DFT results

Compound & Space group & System & Functional & Volume [A^3/atom] & observed \\
\hline
hexagonal TaB$_{2}$ & - & - & PBEsol & 9.0 & volume 8.98 Å³/atom (diffraction) \\
CaO & - & - & PBE & 14.1 & volume 13.95 Å³/atom (298 K, diffraction) \\
RuO$_{2}$ & P4$_{2}$/mnm & uniaxial strain ε = +0.75% along [110] & PBEsol & 10.3 & unstrained RuO2 (P42/mnm): volume 10.45 Å³/atom (diffraction) \\
TaP & P-6m2 & - & LDA & 15.1 & - \\
ordered Ge$_{0.125}$Si$_{0.875}$ & P3m1 & - & GFN1-xTB (tight binding) & 22.3 & - \\
V & Im-3m & ε$_{biax}$ = +1% in the (001) plane & PBEsol & 13.1 & unstrained V (Im-3m): volume 13.85 Å³/atom (diffraction) \\
rock-salt LiBr & Fm-3m & pressure: 10 GPa & PBEsol & 16.0 & LiBr (Fm-3m) at ambient pressure: volume 20.81 Å³/atom (diffraction) \\
body-centered cubic Li & - & ε$_{biax}$ = -1.5% in the (111) plane & MEAM (force field) & 21.5 & unstrained Li (Im-3m): volume 21.05 Å³/atom (20 K, diffraction) \\
Cu & - & - & PBE & 12.0 & volume 11.81 Å³/atom (diffraction) \\
TlSbTe$_{2}$ & R-3m & - & PET-OMAD-S (machine-learned potential) & 32.2 & volume 32.93 Å³/atom (diffraction) \\
B2 CaCd & Pm-3m & - & RPBE & 30.1 & - \\
ordered Ta$_{0.5}$Nb$_{0.5}$B & P4/mmm & - & optB88-vdW & 12.3 & - \\
Cr & Im-3m & at 4 GPa & r2SCAN & 11.1 & Cr (Im-3m) at ambient pressure: volume 11.99 Å³/atom (diffraction) \\
rock-salt ZrC & Fm-3m & at 3 GPa & LDA & 12.4 & ZrC (Fm-3m) at ambient pressure: volume 12.98 Å³/atom (298 K, diffraction) \\
TiN & - & uniaxial strain ε = -1% along [111] & SevenNet-l3i5 (machine-learned potential) & 9.6 & unstrained TiN (Fm-3m): volume 9.51 Å³/atom (diffraction) \\
AlSb & - & uniaxial strain ε = -3% along [110] & PBE+D3 & 29.3 & unstrained AlSb (F-43m): volume 28.86 Å³/atom (diffraction) \\
Ru3Rh & P-6m2 & - & PET-OMat-S (machine-learned potential) & 13.8 & - \\
GaBP$_{2}$ & R3m & - & PBEsol & 15.6 & - \\
AlBP$_{2}$ & P3m1 & - & PBEsol & 15.8 & - \\
fluorite-type SiO$_{2}$ & Fm-3m & - & LDA & 7.7 & SiO2 (P3221): volume 12.56 Å³/atom (diffraction) \\
Be$_{5}$Co & F-43m & - & LDA & 7.7 & - \\
B$_{3}$NP$_{2}$ & Imm2 & - & PBEsol & 9.5 & - \\
CsS$_{2}$ & I4/mmm & - & PBEsol & 33.0 & - \\
OsAl2 & I4/mmm & +0.5% biaxial strain in the (110) plane & LDA & 13.6 & - \\
cubic Laves phase SrRh$_{2}$ & - & - & r2SCAN & 19.0 & - \\
GaAlO3 & R3m & -1% biaxial strain in the (0001) plane & PBE+D3(BJ) & 10.4 & - \\
antifluorite Li$_{2}$O & - & pressure: 8 GPa & LDA & 7.0 & Li2O (Fm-3m) at ambient pressure: volume 8.23 Å³/atom (diffraction) \\
CsCl & P6$_{3}$/mmc & - & PBEsol & 50.5 & CsCl (Pm-3m): volume 34.84 Å³/atom (diffraction) \\
NaAg$_{3}$Cl$_{4}$ & Pm-3m & - & PBEsol & 20.4 & - \\
C15 TaV$_{2}$ & - & ε$_{biax}$ = +1% in the (001) plane & PBEsol & 14.7 & unstrained TaV2 (Fd-3m): volume 15.29 Å³/atom (diffraction) \\
wurtzite InP & P6$_{3}$mc & - & PET-OMAD-S (machine-learned potential) & 25.4 & InP (F-43m): volume 25.27 Å³/atom (diffraction) \\
Ta$_{2}$Si & I4/mcm & - & r2SCAN & 16.0 & - \\